Simulation summary

Task: estimate the vdW-DF result for Ag₂AuMg₃ (P4/mmm).
Answer: volume 19.1 Å³ per atom

Task: estimate the N12 result for ordered NbAs₀.₁₂₅P₀.₈₇₅ (Cmm2) (at 12 GPa).
Answer: volume 14.6 Å³ per atom

Q: What does PET-OMat-S (machine-learned potential) give for Al2ScZn (F-43m)?
A: The volume is 17.4 Å³ per atom.

Q: What does r2SCAN give for SrO₂ (Cmcm)?
A: The volume is 17.4 Å³ per atom.
In the lab, SrO2 (I4/mmm) shows a volume of 13.76 Å³/atom (diffraction).

Task: estimate the HSE06+D3 result for CH₂ClF (P2₁) (at 4 GPa).
Answer: volume 10.7 Å³ per atom
In experiments on CH2ClF (P21) at ambient pressure, the volume is 13.39 Å³/atom (30 K, diffraction).

Task: estimate the r2SCAN result for AgBC4P2N2 (Cmm2).
Answer: volume 22.5 Å³ per atom

Q: What does HSE06 give for ScCuSe2 (P-3m1)?
A: The volume is 19.5 Å³ per atom.

Q: What does WC give for AlScPAs (Cc)?
A: The volume is 23.9 Å³ per atom.

Q: What does r2SCAN-L give for W₂Zr₃ (I4/mmm)?
A: The volume is 19.9 Å³ per atom.

Q: What does HSE06 give for Zn₂CuGe (P6₃/mmc)?
A: The volume is 15.6 Å³ per atom.

Q: What does GFN1-xTB (tight binding) give for ordered In₀.₈Al₀.₂P (R3m)?
A: The volume is 25.4 Å³ per atom.

Task: estimate the AM05 result for AuLa₂Ge (Fm3̄m).
Answer: volume 25.7 Å³ per atom

Task: estimate the r2SCAN+D3(BJ) result for ordered HfSeTe₀.₂₅S₀.₇₅ (P3m1).
Answer: volume 25.3 Å³ per atom

Q: What does r2SCAN-L give for NiRh₂YB (P4/mmm) (-1% uniaxial strain along [100])?
A: The volume is 14.0 Å³ per atom.

Q: What does PBEsol give for CsHS (R3m)?
A: The volume is 29.6 Å³ per atom.

Task: estimate the GFN1-xTB (tight binding) result for CuPt-ordered In₀.₅Al₀.₅P (R3m) (-1% biaxial strain in the (0001) plane).
Answer: volume 23.5 Å³ per atom

Q: What does r2SCAN give for NiAl (Cmcm)?
A: The volume is 12.2 Å³ per atom.
As measured, NiAl (Pm-3m) has a volume of 11.96 Å³/atom (diffraction).

Task: estimate the MS-PBEl result for Zr₂N (P3̄m1).
Answer: volume 16.4 Å³ per atom

Task: estimate the r2SCAN+D3(BJ)-ATM+SOC result for Ti4ZnInO2 (P-6m2) (-1.2% biaxial strain in the (10-10) plane).
Answer: volume 13.2 Å³ per atom

Q: What does PBEsol give for Lu₂CaO₄ (Fd3̄m)?
A: The volume is 14.7 Å³ per atom.
As measured, Lu2CaO4 (Pnma) has a volume of 13.29 Å³/atom (diffraction).

Q: What does r2SCAN give for Ti8Hg (I4/mmm)?
A: The volume is 17.5 Å³ per atom.

Task: estimate the HISS result for MgCaK₂As₂ (P4̄m2).
Answer: volume 29.9 Å³ per atom

Task: estimate the PET-MAD-S 1.6 (machine-learned potential) result for MgAgF3 (R-3).
Answer: volume 13.3 Å³ per atom

Q: What does PBEsol give for BaVNiP2 (I-4m2) (+1.6% biaxial strain in the (110) plane)?
A: The volume is 19.1 Å³ per atom.